- wurtzite AlAs (space group P6_3mc, no. 186): DFT-PBEsol lowest optical phonon at the zone centre (negative if imaginary) 67.03 cm⁻¹, mean electronic relative permittivity 9.530, long-wavelength refractive index (mean over directions) 3.087; vs experiment: AlAs (F-43m): electronic permittivity 8.16; AlAs (zincblende, F-43m): refractive index 3.2 (298 K)
- TlSe-type InTe: MACE-MPA-0 (machine-learned potential) formation energy -0.3 eV/atom; vs experiment: formation enthalpy -17.2 kcal/mol (298 K)
- Na2KScF6 (space group Fm-3m): DFT-PBE formation energy -3.1 eV/atom
- InGa2As3 (space group P3m1, no. 156), +1.6% (10-10) biaxial strain, out-of-plane dimension fixed: DFT-PBEsol energy relative to the unstrained cell 5.435 meV/atom, mean in-plane stress, positive in tension 2.272 GPa
- ordered Ba0.5Ca0.5Pd2Bi2 (space group I4/mmm, no. 139): PET-OMAD-S (machine-learned potential) formation energy -0.4 eV/atom
- Hf5ZrN6 (space group P-6m2): DFT (LDA) density of states within about 0.4 eV of the Fermi level 0.252 states/eV per atom
- RuNiAl2 (space group P4/mmm), -2% biaxial strain in the (001) plane: DFT-PBEsol strain normal to the (001) plane 1.632 %
- Sn3P2 (space group Pn-3m): DFT-r2SCAN density of states within about 0.2 eV of the Fermi level 0.323 states/eV per atom
- ordered AlP0.2As0.8 (space group Cm, no. 8): MACE-MPA-0 (machine-learned potential) elastic Debye temperature 386.4 K
- InGa5Te6, ultrathin sheet, biaxial in-plane strain ε = +2.4%: PBEsol+D3(BJ) ionization energy 5.2 eV
- Ba2MgF6 (space group P-3m1): DFT-PBE hole mass (harmonic mean over directions) 7.055 m_e
- ordered Mg0.25Zn0.75O (space group P3m1, no. 156): DFT-PBE formation energy -1.9 eV/atom